Simulation summary

- PbZn4Se5 (I-4m2, tetragonal): PET-OMat-S (machine-learned potential) formation energy from the elements -0.61 eV per atom
- TiAu6Sn (C2/m, monoclinic): DFT (PBEsol) mean atomic volume 17.5 Å^3/atom
- CsIrF6 (R-3m, rhombohedral), -0.75% uniaxial strain along [0001]: DFT (PBEsol) spin polarization near EF -100 %, highest spin magnetic moment among all atomic sites 1.233 μB, elastic strain energy 0.279 meV/atom, uniaxial stress (tension positive) -0.218 GPa
- In4Al3P6Sb (R3m): hybrid DFT (HSE06) calculated min. direct gap 1.164 eV, reciprocal of the direction-averaged inverse hole effective mass 0.295 m_0
- C14H22CuN4 (P-1, triclinic), at 0.5 GPa: M06-SX (remark: doubtful) reciprocal of the direction-averaged inverse hole effective mass 7.057 m_0
- ilmenite-type magnesium metasilicate, +1.5% biaxial strain in the (11-20) plane: rigid-ion Morse (force field) mean atomic volume 9.4 Å^3/atom [lab value: unstrained MgSiO3 (R-3): volume = 8.75 Å³/atom (diffraction)]
- TiMnCoGa (F-43m, cubic), -2.4% biaxial strain in the (001) plane, other dimensions held: PBEsol+SOC net magnetization 0.23 Bohr magnetons per atom
- InAlPSb (P3m1, trigonal): SevenNet-l3i5 (machine-learned potential) bulk modulus B0 49 GPa
- Mn2SeTe (P3m1, trigonal): DFT (PBEsol) (remark: not the ground state) transverse wave speed cT in a polycrystalline solid 1.490 km s⁻¹, elastic Debye temperature θD 166.2 K
- SnPtO4 (P2/m, monoclinic): DFT (LDA) (remark: doubtful: it includes the strain energy of another functional's geometry) formation energy from the elements -1.40 eV per atom
- Fe5Pt4Pd (Pmmm, orthorhombic), at 12 GPa: DFT (PBEsol) net magnetization 1.57 Bohr magnetons per atom
- C16H10ZnN4S4 (C2, monoclinic): r²SCAN+D3(BJ)-ATM CBM effective mass 2.99 m_0
- Ag2Li2TiS4 (Cm, monoclinic): DFT (LDA) (remark: doubtful: it includes the strain energy of another functional's geometry) formation energy from the elements -0.98 eV per atom
- PdNiIn2Bi (P3m1, trigonal), +0.75% biaxial strain in the (10-10) plane: DFT (r2SCAN) lattice parameter c 5.975 angstrom, mass per unit volume 9.649 g cm⁻³, average nearest-neighbor distance 2.757 angstrom, shortest center-to-vertex distance in the In coordination polyhedron 2.732 angstrom, longest center-to-vertex distance in the In coordination polyhedron 3.283 angstrom, out-of-plane strain normal to (10-10) -0.990 %
- TiAlO3 (Pnma), +3% uniaxial strain along [010], other dimensions held: SevenNet-0 (machine-learned potential) elastic strain energy 5.251 meV/atom, uniaxial stress (tension positive) 5.759 GPa
- Ca4Hf3O10 (I4/mmm): DFT (PBEsol) calculated min. direct gap 3.781 eV
- CeIrGe3 (I4mm, tetragonal): DFT (LDA) net magnetization 0.08 Bohr magnetons per atom
- TeSe3O8 (Pm, monoclinic), +2% uniaxial strain along [010]: r²SCAN+D3(BJ) unit cell dimension a 4.476 angstrom, unit-cell parameter b 5.231 angstrom, lattice parameter c 7.396 angstrom, mass per unit volume 4.723 g cm⁻³, average nearest-neighbor distance 1.722 angstrom, shortest center-to-vertex distance in the Se coordination polyhedron 1.627 angstrom
- USbTe (I4/mmm, tetragonal): PET-OMat-S (machine-learned potential) lowest zone-center optical phonon frequency (negative if imaginary) 50.31 cm-1
- Ru2CuAl (P4/mmm, tetragonal): vdW-DF-C09 mean atomic volume 12.9 Å^3/atom
- ZrTiSnS6 (R3, rhombohedral): HSE06+D3 calculated energy gap 1.27 eV
- Pb5HgS6 (C2/m, monoclinic), -0.8% biaxial strain in the (001) plane: DFT (r2SCAN) CBM effective mass 0.22 m_0
- Co2PtPd (P4/mmm, tetragonal), spins ferromagnetic: DFT (LDA) net magnetization 1.08 Bohr magnetons per atom
- Ru3PtNi2 (P3m1, trigonal): MS-PBEl (remark: doubtful: it includes the strain energy of another functional's geometry) formation energy from the elements 0.05 eV per atom
- Pb2NiF6 (P-3m1, trigonal): rSCAN net magnetization 0.22 Bohr magnetons per atom
- Ba4PbO5 (I4/m, tetragonal): DFT (PBEsol) (remark: without LO-TO splitting) highest Γ-point phonon frequency 297 cm-1
- Ca4AsSe2Cl (I4/mmm, tetragonal): DFT (r2SCAN) (remark: doubtful) reciprocal of the direction-averaged inverse hole effective mass 0.613 m_0
- C10H10Br4 (P2_1/c, monoclinic): r²SCAN+D3(BJ) (remark: without LO-TO splitting) highest Γ-point phonon frequency 3193 cm-1
- NaLiLuSbS4 (P2/m, monoclinic): DFT (PBEsol) CBM effective mass 0.39 m_0
- Ba2IrRhNb2F2 (P-4m2, tetragonal): vdW-DF-cx average DOS within approximately ±0.2 eV of the Fermi level 0.940 states/eV per atom
- HgCu2SbS4 (I-42m, tetragonal): DFT (r2SCAN) formation energy from the elements -0.22 eV per atom
- Sc3RuCoGa4 (P-6, hexagonal), -2.4% biaxial strain in the (0001) plane, other dimensions held: DFT (PBEsol) calculated energy gap 0.00 eV